Formula & Symmetry & Case & Functional & Result & measured \\
\hline
CsI & Fm$\bar{3}$m, #225 & - & DFT-LDA & V/N 52 Å^3/atom & CsI (Pm-3m): volume = 47.62 Å³/atom (diffraction) \\
Al$_2$PAs & R$\bar{3}$m, #166 & - & GFN1-xTB (tight binding) & bulk modulus B$_0$ 88 GPa & - \\
cubic SrF2 & Fm-3m & -3.6% biaxial strain in the (001) plane, other dimensions held & GGA-PBE & calculated VBM–CBM gap 7.0 eV & - \\
Ba$_4$SeO$_3$ & Pm$\bar{3}$m, #221 & - & GGA-PBE & bulk modulus B$_0$ 52 GPa & - \\
ZnSiN2 & R3m & - & PBE+D3(BJ) & lattice parameter a 3.057 angstrom; cell parameter along the c axis 15.60 angstrom; ρ 4.793 g/cm3; mean nearest-neighbour (NN) spacing 1.780 angstrom; minimum first-shell coordination distance d$_{min}$ of Si 1.652 angstrom; distance from Si to its farthest first-shell neighbor 1.652 angstrom & - \\
ScInN$_2$ & R$\bar{3}$m, #166 & - & GGA-PBEsol & polarization-averaged long-wavelength refractive index 3.146 & - \\
WMo$_3$ & P4/mmm, #123 & - & PET-OMat-S (machine-learned potential) & V/N 16 Å^3/atom & - \\
L12 ScPt$_3$ & - & +1.5% uniaxial strain along [001] & GGA-PBEsol & DOS near E$_F$ (about ±0.2 eV) 0.677 states/eV per atom; average v$_F$ 3.897 10⁵ m/s; intraband plasma frequency ω$_p$ (isotropic average) 4.851 eV; ω$_p$ (basal plane) 4.868 eV; c-axis unscreened plasma energy 4.817 eV; directionally averaged resistivity–mean free path product 10.16 10⁻¹⁶ Ω m² & - \\